PBEsol run on orthorhombic MgZn3O4 (Pmm2), external pressure of 5 GPa (remark: doubtful) finished: average high-frequency dielectric constant = 4.384, direction-averaged n(0) = 2.094
PBE run on hexagonal Li3Bi (lithium bismuthide) (P63/mmc), uniaxial ε_[0001] = -2.4%, ε⊥ = 0 (remark: doubtful) finished: average high-frequency dielectric constant = 10.10, direction-averaged n(0) = 3.179
AM05 run on tetragonal CdF2 (cadmium fluoride) (P42/mnm) finished: average high-frequency dielectric constant = 2.561, direction-averaged n(0) = 1.600, extraordinary minus ordinary refractive index = 0.042; vs lab value: CdF2 (C1 (fluorite), Fm-3m): refractive index 1.56 (at 589 nm); CdF2 (fluorite, Fm-3m): electronic permittivity 2.4 (80 K)
PBEsol run on hexagonal SnSiC2 (P63mc), -1.5% strain applied along the [0001] axis finished: average high-frequency dielectric constant = 8.351
PBEsol run on trigonal Ga2PAs (P3m1), with the lattice vectors of Al2PAs (remark: doubtful) finished: average high-frequency dielectric constant = 11.83
PBE run on orthorhombic Li2SiO3 (lithium metasilicate) (Cmc21), (100) in-plane biaxial strain of -0.8% finished: average high-frequency dielectric constant = 2.717, direction-averaged n(0) = 1.648; vs lab value: unstrained Li2SiO3 (Cmc21): refractive index 1.604 (greatest principal value)
PBE+D2 run on 3R-MoS2 (R3m), -1% biaxial strain in the (0001) plane finished: average high-frequency dielectric constant = 12.92; vs lab value: unstrained MoS2 (P63/mmc): electronic permittivity 6.2 (single crystal, along c, oscillator fit to polarized infrared reflectance)
LDA run on gamma-potassium nitrate finished: average high-frequency dielectric constant = 2.173, direction-averaged n(0) = 1.474, extraordinary minus ordinary refractive index = -0.204; vs lab value: KNO3 (Pnma): refractive index 1.335 (at 589 nm, lower of two listed indices); KNO3 (niter, Pnma): size of the birefringence 0.172 (single crystal, at 589 nm)
r2SCAN+D3(BJ) run on gamma-germanium nitride finished: average high-frequency dielectric constant = 6.357
PBE+D3(BJ) run on α-lithium aluminate, external pressure of 12 GPa finished: average high-frequency dielectric constant = 3.088, direction-averaged n(0) = 1.757, extraordinary minus ordinary refractive index = -0.054; vs lab value: LiAlO2 (phase not stated) at ambient pressure: refractive index 1.624 (at 589 nm, in the basal plane)
PBE+D3(BJ) run on WMoSe2Te2 (P-6m2), -2.25% biaxial strain in the (0001) plane (remark: doubtful) finished: average high-frequency dielectric constant = 17.31
r2SCAN+D3(BJ)-ATM run on trigonal MgIn2HfO6 (P-3m1), uniaxial ε_[11-20] = +2.25%, ε⊥ = 0 finished: average high-frequency dielectric constant = 4.362, direction-averaged n(0) = 2.089
PBEsol run on B1 lithium bromide finished: average high-frequency dielectric constant = 3.573, direction-averaged n(0) = 1.890, extraordinary minus ordinary refractive index = 0.000; vs lab value: electronic permittivity 3.2 (square of refractive index), refractive index 1.783 (cubic, single crystal, at 589 nm, 298 K)
PBE+D2 run on rhombohedral Li2HCl (R-3m), +3% strain applied along the [1-100] axis finished: average high-frequency dielectric constant = 3.389
PBE run on rhombohedral Ti2O3 (titanium(III) oxide) (R-3m), external pressure of 1.5 GPa (remark: doubtful) finished: average high-frequency dielectric constant = 4.424; vs lab value: Ti2O3 (R-3c) at ambient pressure: electronic permittivity 27.7 (along c, IR reflectance oscillator fit)
PBEsol run on trigonal MgZnTe2 (P3m1) (remark: doubtful) finished: average high-frequency dielectric constant = 7.224, direction-averaged n(0) = 2.688
r2SCAN+D3(BJ)-ATM run on tetragonal GeSi5N8 (I-4), (100) in-plane biaxial strain of +4.5% finished: average high-frequency dielectric constant = 4.699, direction-averaged n(0) = 2.168
PBE run on trigonal YScInN3 (P3m1) finished: average high-frequency dielectric constant = 9.205, direction-averaged n(0) = 3.034
PBEsol+U run on layered lithium cobalt oxide, (0001)-plane biaxial strain: +3%, cell clamped out of plane finished: average high-frequency dielectric constant = 6.111, direction-averaged n(0) = 2.472
PBE run on trigonal InAlN2 (P3m1) (remark: doubtful) finished: average high-frequency dielectric constant = 6.534
PBE run on trigonal YGaN2 (P3m1), (0001) in-plane biaxial strain of +1.2% (remark: doubtful) finished: average high-frequency dielectric constant = 7.444
PBEsol run on tetragonal Cs2Ag2TiTe4 (P42/mcm) (remark: doubtful) finished: average high-frequency dielectric constant = 6.697, direction-averaged n(0) = 2.588
PBE+D3(BJ) run on hexagonal WSeTe (P-6m2), (0001) in-plane biaxial strain of +0.75% (remark: doubtful) finished: average high-frequency dielectric constant = 15.51, direction-averaged n(0) = 3.938
r2SCAN+D3(BJ) run on monoclinic Sc3InAl2N6 (Cm), (001) in-plane biaxial strain of -0.75% finished: average high-frequency dielectric constant = 7.497, direction-averaged n(0) = 2.738
PBEsol run on GaP (R-3m), +1.2% biaxial strain in the (0001) plane (remark: doubtful) finished: average high-frequency dielectric constant = 12.73, direction-averaged n(0) = 3.567; vs lab value: unstrained GaP (F-43m): electronic permittivity 9.08, refractive index 3.2 (298 K)
PBEsol run on tetragonal Al3As2Sb (I-4m2), (001)-plane biaxial strain: +2%, cell clamped out of plane (remark: doubtful) finished: average high-frequency dielectric constant = 11.48, direction-averaged n(0) = 3.388
PBE+D3(BJ) run on CdHgBr2I2 (P-4m2), +1.5% biaxial strain in the (001) plane (remark: doubtful) finished: average high-frequency dielectric constant = 5.075
PBE run on trigonal BeCd2Se2Te (P3m1) (remark: doubtful) finished: average high-frequency dielectric constant = 7.612, direction-averaged n(0) = 2.759
PBEsol run on wurtzite zinc selenide (remark: doubtful) finished: average high-frequency dielectric constant = 7.268; vs lab value: ZnSe (F-43m): electronic permittivity 6
PBE run on orthorhombic BaSrTi2O6 (BST50) (Amm2) finished: average high-frequency dielectric constant = 6.058, direction-averaged n(0) = 2.461; vs lab value: Ba0.5Sr0.5TiO3 (alloy, Pm-3m): electronic permittivity 5.37 (298 K, square of refractive index, film deposited at 0% OMR, refractive index squared); Ba0.5Sr0.5TiO3 (alloy, cubic perovskite, Pm-3m): refractive index 2.19 (at 850 nm, 298 K, average over 800-900 nm, polycrystalline PLD film on quartz, transmittance)
r2SCAN run on hexagonal TlScS2 (P63/mmc), (0001)-plane biaxial strain: +2%, cell clamped out of plane finished: average high-frequency dielectric constant = 7.903, direction-averaged n(0) = 2.811
PBEsol run on cubic Cs2AgYCl6 (Fm-3m) finished: average high-frequency dielectric constant = 3.317, direction-averaged n(0) = 1.821, extraordinary minus ordinary refractive index = 0.000